DFT results

[DFT (PBE)] NiFe in Pm-3m: density of states within about 0.2 eV of the Fermi energy = 1.570 states/eV per atom, average vF = 2.739 10⁵ m/s, spin polarization P close to the Fermi level = -78.49 %, maximum atom-resolved spin moment = 2.869 μ_B; vs measured: NiFe (alloy, Fm-3m): ordered moment = 2.6 μB (for Fe, neutron diffuse scattering)
[DFT (PBE)] PdRh3 in Pm-3m: density of states within about 0.2 eV of the Fermi energy = 1.971 states/eV per atom
[DFT (PBE)] Pb2ZnS2Te in I4mm, on the lattice of Pb2SnS2Te: density of states within about 0.2 eV of the Fermi energy = 0.220 states/eV per atom
[DFT (LDA)] molybdenum phosphide in P63/mmc, hexagonal: density of states within about 0.2 eV of the Fermi energy = 0.452 states/eV per atom
[rSCAN] TiMoS4 in P-6m2, hexagonal, using the WMoS4 cell parameters (remark: doubtful): density of states within about 0.2 eV of the Fermi energy = 0.113 states/eV per atom
[TPSS] Pt2CuAl6 in P-3m1: density of states within about 0.2 eV of the Fermi energy = 0.337 states/eV per atom
[PBEsol+SOC] BaNi2P2 in I4/mmm, tetragonal, (001) in-plane biaxial strain of +1%: density of states within about 0.2 eV of the Fermi energy = 0.730 states/eV per atom
[DFT (PBEsol)] diplatinum silicide in P-62m, hexagonal, +3.6% strain along [0001], no Poisson relaxation: density of states within about 0.2 eV of the Fermi energy = 0.223 states/eV per atom
[PBE+D3(BJ)] In2GaSb3 in P3m1, trigonal (remark: doubtful): density of states within about 0.2 eV of the Fermi energy = 0.034 states/eV per atom
[RPBE] Cd3CS in Pmmm, orthorhombic: density of states within about 0.2 eV of the Fermi energy = 0.069 states/eV per atom
[DFT (PBE)] Ti4Rh5Ni in P4/mmm, on the lattice of Ti4Co5Ni: density of states within about 0.2 eV of the Fermi energy = 0.868 states/eV per atom
[DFT (PBEsol)] BaNiSTe in Pmm2, orthorhombic (remark: doubtful: the average over energy may be far from the value at the Fermi level itself, and can even change the other way): density of states within about 0.2 eV of the Fermi energy = 0.592 states/eV per atom
[DFT (r2SCAN)] Au4C3 in R-3m: density of states within about 0.2 eV of the Fermi energy = 0.410 states/eV per atom
[DFT (PBE)] CrFeB8 in P2/m, monoclinic: density of states within about 0.2 eV of the Fermi energy = 0.182 states/eV per atom
[DFT (PBE)] iridium monosilicide in F-43m, cubic, pressurized to 12 GPa: density of states within about 0.2 eV of the Fermi energy = 0.349 states/eV per atom, average vF = 8.827 10⁵ m/s
[DFT (PBE)] NbRu in P4/mmm, tetragonal, +0.5% [110] uniaxial strain: density of states within about 0.2 eV of the Fermi energy = 1.164 states/eV per atom, average vF = 4.635 10⁵ m/s, strain energy = 0.177 meV per atom, axial stress under uniaxial loading (tensile positive) = 0.778 GPa
[DFT (PBE)] WMoN2 in P3m1 (remark: doubtful: the average over energy may be far from the value at the Fermi level itself, and can even change the other way): density of states within about 0.2 eV of the Fermi energy = 0.675 states/eV per atom
[r2SCAN+rVV10] SnPt2Te6 in P-3m1, trigonal: density of states within about 0.2 eV of the Fermi energy = 0.425 states/eV per atom
[DFT (PBE)] Fe2Ni3 in R-3m, rhombohedral: density of states within about 0.2 eV of the Fermi energy = 1.103 states/eV per atom, spin polarization P close to the Fermi level = -63.14 %, maximum atom-resolved spin moment = 2.501 μ_B
[DFT (PBE)] HfZrVN3 in P3m1, trigonal, [11-20]–[0001] shear strain: +4.5% (remark: doubtful): density of states within about 0.2 eV of the Fermi energy = 0.522 states/eV per atom, strain energy = 12.60 meV per atom, shear stress = 8.201 GPa
[r2SCAN+rVV10] ruthenium diboride in Pmmn, orthorhombic, (001) in-plane biaxial strain of +1.6%: density of states within about 0.2 eV of the Fermi energy = 0.193 states/eV per atom, strain energy = 8.662 meV per atom, mean biaxial stress (tension positive) = 9.632 GPa
[DFT (r2SCAN)] LuO2 in P4/nmm, tetragonal: density of states within about 0.2 eV of the Fermi energy = 0.310 states/eV per atom
[vdW-DF-cx] AgNiPdSn in Amm2, orthorhombic: density of states within about 0.2 eV of the Fermi energy = 0.487 states/eV per atom
[DFT (PBEsol)] BaMnSb2 in I4/mmm, tetragonal (remark: not the ground state): density of states within about 0.2 eV of the Fermi energy = 0.809 states/eV per atom, spin polarization P close to the Fermi level = -21.11 %, maximum atom-resolved spin moment = 3.792 μ_B; vs measured: ordered moment = 3.95 μB (for Mn, at 4 K, by neutron diffraction, on a single crystal)